With RPBE, we obtain for Ga5NSr6(10-14) (R-3c) (remark: on (10−14), next to Sr) a dissociative adsorption barrier of gas-phase NH3 (RPBE) of 0.25 eV, a RPBE activation energy for NH3* dissociation of 0.76 eV and a NH3 dissociation TS energy (RPBE) of 0.246 eV.
With r2SCAN, we obtain for K3O8Os2 (C2/m) a ΔH_f of -1.47 eV/atom.
Calculations on Co3N (P6322) with r2SCAN yield an average volume per atom of 9.7 Å³/atom.
Calculations on Ag3SnTe4 (I-42m) with r2SCAN+rVV10 yield a bulk modulus of 47 GPa.
Calculations on Ag2SnSe2S (Cmc21) with HSE06+D3 yield a calculated bandgap of 0.91 eV.
With r2SCAN, we obtain for Al3Ba3N5(10-1) (P-1) an ionization potential of 2.02 eV.
Calculations on Ge2La6SbTe3 (C2/m) with r2SCAN+rVV10 yield a ΔH_f of -1.58 eV/atom.
Calculations on EuBN (Cmcm) with r2SCAN yield a ΔH_f of -1.08 eV/atom.
With r2SCAN, we obtain for Ir17La27Mg(-111) (P1) a surface energy of 0.75 J m⁻².
With HSE06, we obtain for Te3Tl2 (C2/c) a calculated minimum direct band gap of 1.10 eV and a calculated band-gap energy (incl. SOC) of 0.68 eV. Experiment gives it a band gap of 0.68 eV and a band gap of 0.7 eV (single crystal, conductivity and Hall effect).
Calculations on Ag4Pd3(10-17) (R-3m) with r2SCAN yield a workfunction of 4.72 eV.
With HSE06, we obtain for GeKTe5Tl (I4/mcm) a calculated minimum direct band gap of 0.33 eV and a calculated band-gap energy (incl. SOC) of 0.14 eV.
Calculations on Ir3Nb2Ru(151) (Cmmm) with r2SCAN yield a surface energy of 3.00 J m⁻².
With r2SCAN, we obtain for ordered In0.5Ga0.5O (R-3m) an average volume per atom of 12.6 Å³/atom.
Calculations on ordered GaSb0.125As0.875 (F-43m) with HSE06 yield an average volume per atom of 23.7 Å³/atom.
With r2SCAN+rVV10, we obtain for CaCdP4Si2(110) (I-4) a surface energy of 0.88 J m⁻².
With r2SCAN+rVV10, we obtain for O5Sc4 (I4/m) a ΔH_f of -3.54 eV/atom.
Calculations on the (10-1) surface of K7Al2Sb5 (P21/m) with r2SCAN+rVV10 yield a surface energy of 0.39 J m⁻².
With r2SCAN, we obtain for Pd3Se4 (Fd-3m) a bulk modulus of 96 GPa.
Calculations on monoclinic ErNbO4 with r2SCAN (remark: without LO-TO splitting) yield a highest-frequency Γ mode without LO–TO splitting of 814 1/cm.
Calculations on BiSc3Te2 (Immm) with PBEsol yield a magnetic moment per atom of 0.00 μ_B/atom.
Calculations on the (20-1) surface of Ge4SiSe6 (Cc) with r2SCAN+rVV10 (remark: may be polar) yield a surface energy of 0.31 J m⁻².
With r2SCANh, we obtain for B7InO24Sb8Sr24 (P-6m2) a calculated bandgap of 2.68 eV.
Calculations on NbS2Sn (P6_3/mmc) with r2SCAN yield a magnetic moment per atom of 0.00 μ_B/atom.
Calculations on GaSiTi6(0001) (P-6m2) with the study of adsorption in HSE06+D4 (starting from r2SCAN's structures) (remark: on one of two sides that nearly tie) yield an E_ads(H) from HSE06+D4 of -1.58 eV, an E_ads(S) from HSE06+D4 of -3.76 eV and a ΔE_H* − ΔE_S* at the HSE06-D4 level of 2.18 eV.
With HSE06, we obtain for AgGe2Te3 (P-1) a calculated bandgap of 0.53 eV.
Calculations on Li16Mn7WTe8O48 (P1) with r2SCAN+U yield a maximum on-site magnetic moment of 3.30 μB, a spontaneous magnetization of 0.35 T and a min(E_non-FM) − E_FM of 2 meV per magnetic atom.
Calculations on KAu2Cd3 (P6/mmm) with r2SCAN yield a ΔH_f of -0.25 eV/atom.
With r2SCAN, we obtain for the (230) surface of YMg4Cu (Cmmm) a surface energy of 1.01 J m⁻².
Calculations on Pb4Sb2Te2S5 (R-3m) with r2SCAN+rVV10 yield a calculated density of 6.87 g/cm³, an energy relative to the most stable decomposition products of 8 meV/atom and a cohesive energy of 3.44 eV/atom.
With HSE06, we obtain for AgAlMg2Se4 (I-42m) a calculated bandgap of 2.84 eV.
With PBEsol, we obtain for YCrB4-type AlB4Yb a mean specific surface energy of the Wulff polyhedron of 2.221 J m⁻², a dominant facet family's share of the equilibrium crystal shape (ECS) area of 30 %, an equilibrium morphology flatness of 1.23, an elongation of the equilibrium crystal habit of 1.01, a sphericity of the equilibrium crystal shape of 0.91 and a nanoparticle formation energy (size 5 nm) of -0.307 eV/atom.